{"formula": "Lu3MgZrN5", "sg": "Cm, monoclinic", "xc": "HSE06", "bulk modulus in HSE06 [GPa]": 186, "shear modulus in HSE06 [GPa]": 142, "Young's modulus in HSE06 [GPa]": 340}
{"formula": "CuTiTaO5", "sg": "P21, monoclinic", "xc": "HSE06", "bulk modulus in HSE06 [GPa]": 89, "shear modulus in HSE06 [GPa]": 41, "Young's modulus in HSE06 [GPa]": 106}
{"formula": "LuTaRu4Sn2", "sg": "P4/mmm, tetragonal", "xc": "HSE06", "bulk modulus in HSE06 [GPa]": 215, "shear modulus in HSE06 [GPa]": 129, "Young's modulus in HSE06 [GPa]": 321}
{"formula": "MgBePN3", "sg": "Cc, monoclinic", "xc": "HSE06", "bulk modulus in HSE06 [GPa]": 200, "shear modulus in HSE06 [GPa]": 131, "Young's modulus in HSE06 [GPa]": 322}
{"formula": "ScHg2Sn", "sg": "P4/mmm, tetragonal", "xc": "HSE06", "bulk modulus in HSE06 [GPa]": 69, "shear modulus in HSE06 [GPa]": 28, "Young's modulus in HSE06 [GPa]": 74}
{"formula": "gamma-indium(III) selenide", "sg": "P61, hexagonal", "measured": "bulk modulus = 28.2 GPa (powder, synchrotron X-ray diffraction to 3 GPa)", "xc": "HSE06+D3", "bulk modulus in HSE06 [GPa]": 32, "shear modulus in HSE06 [GPa]": 15, "Young's modulus in HSE06 [GPa]": 39, "mean sound speed [km/s]": 1.83, "shear modulus of the softest plane and direction [GPa]": 14.8}
{"formula": "BaTh2O2N2", "sg": "R-3m, rhombohedral", "xc": "HSE06", "bulk modulus in HSE06 [GPa]": 139, "shear modulus in HSE06 [GPa]": 60, "Young's modulus in HSE06 [GPa]": 158}
{"formula": "KNbF6 (potassium hexafluoroniobate)", "sg": "Fm-3m, cubic", "xc": "HSE06", "bulk modulus in HSE06 [GPa]": 15, "shear modulus in HSE06 [GPa]": 5, "Young's modulus in HSE06 [GPa]": 14}
{"formula": "calcite-type FeBO3", "sg": "R-3c", "measured": "bulk modulus = 200.1 GPa (rhombohedral calcite-type, low-pressure high-spin, single crystal, 298 K, single-crystal XRD), shear modulus = 115.1 GPa (trigonal, 298 K, Hill average of single-crystal stiffnesses, Brillouin scattering)", "xc": "HSE06", "bulk modulus in HSE06 [GPa]": 198, "shear modulus in HSE06 [GPa]": 105, "Young's modulus in HSE06 [GPa]": 267}
{"formula": "Tl4In2Se5", "sg": "P21/c, monoclinic", "xc": "HSE06+D3", "bulk modulus in HSE06 [GPa]": 29, "shear modulus in HSE06 [GPa]": 11, "Young's modulus in HSE06 [GPa]": 30, "mean sound speed [km/s]": 1.34, "shear modulus of the softest plane and direction [GPa]": 4.9}
{"formula": "AgThNTe", "sg": "P4/nmm", "xc": "HSE06", "bulk modulus in HSE06 [GPa]": 76, "shear modulus in HSE06 [GPa]": 42, "Young's modulus in HSE06 [GPa]": 107}
{"formula": "WRe4OsC3", "sg": "P63mc, hexagonal", "xc": "HSE06", "bulk modulus in HSE06 [GPa]": 441, "shear modulus in HSE06 [GPa]": 305, "Young's modulus in HSE06 [GPa]": 744}
{"formula": "Mn3SbAs", "sg": "P3m1, trigonal", "xc": "HSE06+D3", "bulk modulus in HSE06 [GPa]": 65, "shear modulus in HSE06 [GPa]": 26, "Young's modulus in HSE06 [GPa]": 69, "ratio of bulk to shear modulus": 2.49, "shear modulus of the softest plane and direction [GPa]": 21.1}
{"formula": "MoF4 (molybdenum tetrafluoride)", "sg": "P63/m, hexagonal", "xc": "HSE06+D3", "bulk modulus in HSE06 [GPa]": 24, "shear modulus in HSE06 [GPa]": 17, "Young's modulus in HSE06 [GPa]": 41}
{"formula": "tetragonal tungsten disilicide", "measured": "bulk modulus = 222 GPa, shear modulus = 204 GPa, Young's modulus = 438 GPa (tetragonal)", "xc": "HSE06", "bulk modulus in HSE06 [GPa]": 243, "shear modulus in HSE06 [GPa]": 216, "Young's modulus in HSE06 [GPa]": 499}
{"formula": "CoAlO3", "sg": "R3c, rhombohedral", "xc": "HSE06", "bulk modulus in HSE06 [GPa]": 269, "shear modulus in HSE06 [GPa]": 171, "Young's modulus in HSE06 [GPa]": 424}